First-principles data

DFT-PBE predicts that MnFe4B2Ge (I4/mcm, No. 140) has a cell parameter a of 5.563 Å and a c-axis length of 10.56 Å. DFT-r2SCAN predicts that PbSi4Ge5 (I-4m2, No. 119) ((001)-plane biaxial strain: -1%) has a cell parameter a of 3.970 Å, a c-axis length of 28.90 Å, a mass density of 4.977 g/cm3, a mean nearest-neighbor separation of 2.431 Å, a minimum first-shell distance around Si of 2.399 Å and a maximum first-shell Si–neighbour separation r_max of 2.418 Å. DFT-PBE predicts that SnGeSe2 (Pmc2_1, No. 26) has a theoretical direct gap Eg,dir of 0.884 eV. DFT-PBEsol gives NiAs (P6_3/mmc, No. 194) (B4-type starting model) (remark: doubtful: it includes the strain energy of another functional's geometry) a total-energy difference E − E_P63/mmc of 312.5 meV per atom. HSE03 predicts that a nanosheet of CrNbTe4 has a max. atomic spin moment ms of 3.229 μ_B. DFT-PBE gives AgBaBi (P-6m2, No. 187) an atomic volume of 34.7 Å³ per atom. In experiments on AgBaBi (P63/mmc), the volume is 32.17 Å³/atom (293 K, diffraction). SevenNet-l3i5 (machine-learned potential) predicts that Ta2WVP4 (P3m1) has an atomic volume of 15.1 Å³ per atom. SevenNet-0 (machine-learned potential) gives GdScTe2 (R-3m, No. 166) a stiffness matrix element C44 of 44.20 GPa, a Poisson's ratio (Hill) of 0.327, a longitudinal wave velocity of the polycrystalline aggregate of 3.621 km/s, a polycrystalline transverse sound velocity of 1.835 km/s and a Debye temperature ΘD from the average sound velocity of 202.1 K.